Pd2 S3 Tl1 (space group No. 25) by r²SCAN -> formation enthalpy -0.32 eV per atom
PrRh2IrB2 (space group Cmmm) by r²SCAN+rVV10 -> formation enthalpy -0.70 eV per atom
F22 In3 Lu3 Si1 (space group No. 148) by r²SCAN -> mean atomic volume 15.9 Å³ per atom
Bi1 Cl2 F2 Rb1 (space group No. 11) by r²SCAN+rVV10 -> net magnetic moment μ 0.00 μ_B/atom
Ta3N5 (space group Cmcm) by r²SCAN -> computed Kane energy parameter of the lowest vertical band-to-band transition 2.20 eV
Al1 Na1 O8 Si3 (space group No. 2) by HSE06 -> computed electronic band gap 6.81 eV
Al5 La1 Ni2 (space group No. 71) by r²SCAN -> net magnetic moment μ 0.00 μ_B/atom
Bi6 Br1 Ni1 (space group No. 8) by r²SCAN+rVV10 -> maximum Drude plasma frequency 3.54 eV, ratio of the largest to the intermediate principal plasma frequency 3.5
As2 Hg1 Na4 (space group No. 166) by HSE06 -> computed direct gap Eg^dir 1.40 eV
famatinite-type Cu3SbSe4 by r²SCAN -> net magnetic moment μ 0.00 μ_B/atom
Au4 Pb1 Sb2 Tl1 (space group No. 6) by PBEsol -> net magnetic moment μ 0.00 μ_B/atom
Ho1 K1 O6 Ti2 (space group No. 26) by r²SCAN (remark: 4f moments left out) -> net magnetic moment μ 0.00 μ_B/atom
Ba3 Ge3 Sr2 (space group No. 46) by r²SCAN, from the Fermi surface -> average Drude plasma frequency 1.53 eV
bismuth thiobromide (space group No. 156) by r²SCAN+D4 -> energy cost of exfoliation per unit area (ΔE_exf) 11.8 meV/Å^2
Cu2 In1 Y2 (space group No. 127) by r²SCAN -> ωp,min over all directions 3.27 eV, max. eigenvalue of the ωp tensor 4.97 eV, rms Fermi velocity 3.84 10⁵ m/s, resistivity–MFP product 13.4 10⁻¹⁶ Ω m², resistivity–mean free path product along the most favorable axis 9.2 10⁻¹⁶ Ω m², resistivity–mean free path product along the least favorable axis 17.4 10⁻¹⁶ Ω m²
Be2 Li1 O2 (space group No. 166) by r²SCAN+rVV10 -> width of the transparency window above the lowest plasmon 3.76 eV, width of the photon-energy range with indefinite permittivity 2.04 eV, CIE 1976 a,b chroma 68, CIE L* 79, redness (a*) -12, color coordinate b* 67
F6 Ga1 Li1 Tl2 (space group No. 225) by DD-RSH-CAM with spin-orbit coupling -> computed minimum direct energy gap less the fundamental gap with the dielectric-dependent range-separated hybrid DD-RSH-CAM 0.00 eV
Cl1 I1 Si1 (space group No. 11) by the Bethe-Salpeter equation (on r²SCAN's bands) -> Eb^BSE (lowest singlet exciton) 0.694 eV, E(first bright exciton) − E(S1) 0.000 meV, first bright exciton's total oscillator strength 0.49 per nm³, lowest bright exciton oscillator strength for optimally polarised light 1.5 per nm³, singlet–triplet exchange splitting of the lowest exciton 101.8 meV
Na20Sr6P3 (space group P-3), wavelength: 633, thickness: 10 by r²SCAN -> lowest of the three principal plasma energies 1.01 eV, ratio of the second-largest to the largest principal plasma energy 1, width of the transparency window above the lowest plasmon 0.00 eV, 633 nm reflectivity 83 %, plasmonic quality factor −ε1/ε2 at 633 nm 4.06, CIE L* 85
Ag1 C2 O6 Rh1 (space group No. 148) by the Bethe-Salpeter equation (on r²SCAN's bands) -> Eb^BSE (lowest singlet exciton) 1.364 eV, E(first bright exciton) − E(S1) 805 meV, energy difference ΔE between the first non-dark singlet state and the lowest singlet state 805 meV, first bright exciton's total oscillator strength 1.50 per nm³, lowest bright exciton oscillator strength for optimally polarised light 2.2 per nm³, singlet–triplet exchange splitting of the lowest exciton 481.8 meV
Cu4 S4 Sn1 (space group No. 121) by r²SCAN+rVV10 -> net magnetic moment μ 0.00 μ_B/atom
trisodium yttrium hexafluoride (space group No. 7) by a switching path (energies and Berry phases in r²SCAN) -> theoretical polarization switching field 14.7 MV/cm
HoScB4 (space group P6/mmm) by r²SCAN -> lowest principal value of ρe-ph at 300 K from the r2SCAN functional 11.44 micro-ohm cm
lead metagermanate (space group No. 221) by PBE -> net magnetic moment μ 0.00 μ_B/atom
Ba1 K1 O6 Ta1 Ti1 (space group No. 160) by r²SCAN -> K0 130 GPa
gallium(III) arsenate (space group No. 14) by r²SCAN+rVV10 -> mean atomic volume 9.4 Å³ per atom; vs experiment: GaAsO4 (P3121): volume = 13.61 Å³/atom (173 K, diffraction)
C1 F2 Sc1 Y1 (space group No. 166) by r²SCAN+rVV10 -> computed direct gap Eg^dir 1.60 eV
lead uranate (space group No. 166) by r²SCAN -> formation enthalpy -2.65 eV per atom
ordered ZnTe0.25S0.75 (space group No. 121) by r²SCAN -> mean atomic volume 21.6 Å³ per atom
Au3 Rb1 (space group No. 189) by r²SCAN, from the Fermi surface -> average Drude plasma frequency 6.45 eV
WReO6 (space group Fm-3m) by r²SCAN -> formation enthalpy -2.02 eV per atom
lithium metahafnate (space group No. 12) by r²SCAN+rVV10 -> mean atomic volume 10.0 Å³ per atom